LiMgPdSn in F-43m, In substituting for Mg, 12.5% In by WC => average DOS within approximately ±0.4 eV of the Fermi level 0.251 states/eV per atom
cubic SrRuO3 in Pm-3m by HSE06 => bulk modulus K 201 GPa; vs measured: SrRuO3 (Pnma): bulk modulus = 171.7 GPa (polycrystal, 97% dense, ultrasonic pulse-echo)
Sr2MnO3Cl(100) in P4/nmm, slab thickness = 9.6 Å by r²SCAN+rVV10 => average DOS within approximately ±0.2 eV of the Fermi level 0.102 states/eV per atom, DOS spin polarization near E_F 100 %, max. atomic spin moment m_s 3.419 μB
shcherbinaite (V2O5), antimony incorporated on the vanadium sublattice, substituted fraction x = 1/8 by PBEsol+U => theoretical widest DOS gap near the Fermi level E_F 1.599 eV, theoretical energy separation between the highest filled and lowest empty states 1.599 eV; vs measured: undoped V2O5 (orthorhombic alpha-V2O5, Pmmn): optical gap = 2.47 eV (powder, UV-Vis absorption)
Yb3Co(100) in Pnma, slab thickness = 10.7 Å by r2SCAN (remark: doubtful) => E_surf 1.1 J m-2
MgCN2 in R-3m, tellurium incorporated on the magnesium sublattice, substituted fraction x = 1/8 by DSH => theoretical widest DOS gap near the Fermi level E_F 3.781 eV, theoretical energy separation between the highest filled and lowest empty states 3.781 eV
Sc3Rh2PdGa3(10-10) in P-62m, slab thickness = 12.4 Å by vdW-DF2 (remark: doubtful) => average DOS within approximately ±0.2 eV of the Fermi level 0.744 states/eV per atom
In2Ga2BAs5(010) in Cm, slab thickness = 4.0 Å by PBEsol => CBM depth below vacuum 3.8 eV
Cs2WO2F4(010) in C2/m, slab thickness = 12.3 Å by r2SCAN => E_surf 0.2 J m-2
Li2CuSn2, (001) film, about 10 Å thick, with Zn for the outermost Li by r2SCAN => theoretical band gap 0.0 eV
FrLiPo in P4/nmm, (100) surface, 12.9 Å film by r²SCAN+SOC (remark: doubtful: it includes the strain energy of another functional's geometry) => E_surf 0.2 J m-2
Ga2SnTe(110) in I-42d, slab thickness = 10.9 Å by PBEsol => ionization potential (IP) 4.4 eV
Sc6AsP2Sb3 in C2/m, neutral antisite antimony on the phosphorus sublattice, 36-atom supercell by LDA => average DOS within approximately ±0.4 eV of the Fermi level 0.252 states/eV per atom
La2YScO6(010) in P2_1/c, slab thickness = 5.9 Å by r2SCAN => ⟨d_NN⟩ 2.129 Å, slab thickness between the outermost nuclei 4.785 Å, smallest interatomic separation 1.976 Å
Ca4Ga2Al in R-3m, (10-11) surface, 13.1 Å film by r2SCAN => electron work function 3.0 eV
Ca3Cu8Ga3 in P-1, Y substituting for Ca (15-fold site), 1 in 6 by r2SCAN => length of lattice vector a 4.188 Å, cell parameter along the b axis 7.818 Å, unit-cell parameter c 7.996 Å, mean dopant-site bond length (CN = 15) 3.043 Å, per-atom volume change ΔV/V_0 -0.324 %